GaInO₃ (space group R3̄c) by SCAN → electron effective mass m* 0.20 m_e
BaYCrO₄ (space group Pnma) by PBE+U → maximum spin magnetic moment on a single atom 2.860 Bohr magnetons
tantalum ditelluride (TaTe₂) (space group P6₃/mmc) by rev-vdW-DF2 → lowest ω_opt(Γ) (< 0 if imaginary) 15.13 cm-1
CuBaH₃ (space group Pm3̄m) by r²SCAN (remark: doubtful) → electronic density of states near the Fermi level (within about 0.2 eV) 0.050 states/eV per atom
InGa₂NAs₂ (space group P3m1) by LDA → compression modulus 79 GPa
Mn₃ZnN (space group Pm3̄m) by LDA (remark: not the ground state) → electronic density of states near the Fermi level (within about 0.2 eV) 0.875 states/eV per atom, degree of spin polarisation around E_F -16.97 %, maximum spin magnetic moment on a single atom 1.295 Bohr magnetons [measured: ordered moment 0.617 μB (cubic, for Mn, 4.2 K, Mn I site)]
ScB2P3 (space group Cmcm), on the lattice of AlB2P3 by rev-vdW-DF2 → calculated band-gap energy 0.17 eV
GeMoTe3, sheet by GGA-PBEsol (remark: doubtful) → work function φ 4.86 eV
FeGe2 (space group Fmmm), +2% biaxial strain in the (001) plane by GGA-PBE → electronic density of states near the Fermi level (within about 0.4 eV) 0.432 states/eV per atom, maximum spin magnetic moment on a single atom 1.410 Bohr magnetons [measured: unstrained FeGe2 (I4/mcm): ordered moment 1 μB (for Fe, 4.2 K, approximate)]
LiPt₂ (space group Fd3̄m) by GGA-PBE → mean atomic volume 17.1 Å^3/atom [measured: volume 18.29 Å³/atom (diffraction)]
T-La2CuO4 (space group I4/mmm) by GGA-PBEsol → mean atomic volume 13.3 Å^3/atom [measured: La2CuO4 (Cmce): volume 13.58 Å³/atom (diffraction)]
caesium arsenide (Cs₃As) (space group Fm3̄m), pressurized to 2 GPa by HSE → calculated minimum direct band gap 1.843 eV